| Compound | Space group | Case | Functional | Remark | Result | measured |
|---|---|---|---|---|---|---|
| FeCo2Ni | C2/m | - | EAM (force field) | without LO-TO splitting | top optical phonon 323 cm-1 | - |
| hexagonal ordered GaTe₀.₅Se₀.₅ | P6̄m2, no. 187 | under 4 GPa pressure | PBE+D3(BJ) | - | volume 25 Å³/atom | - |
| tetragonal ZnSnO₂ | P4/nmm, no. 129 | - | PBEsol+D3(BJ) | - | mean electron mass 0.37 m_e | - |
| quartz (SiO₂) | P3₂21, no. 154 | ε_[11̄00] = +3%, uniaxial | AM05 | - | energy relative to the unstrained cell 2.405 meV/atom; uniaxial stress, positive in tension 2.434 GPa | - |
| tetragonal NaMgSb | P4/nmm, no. 129 | - | SevenNet-l3i5 (machine-learned potential) | - | volume 28 Å³/atom | volume = 27.57 Å³/atom (diffraction) |
| rhombohedral ordered Ge₀.₂Si₀.₈C | R3m, no. 160 | - | SevenNet-0 (machine-learned potential) | - | energy of formation -0.1 eV/atom | - |
| trigonal GaVC₂ | P3m1, no. 156 | ε_[0001] = -2.25%, uniaxial | DFT (PBE) | - | mean electron mass 4.29 m_e | - |
| HfTi2VO8 | Cmm2 | - | DFT (PBEsol) | - | net moment 0.1 μB/atom | - |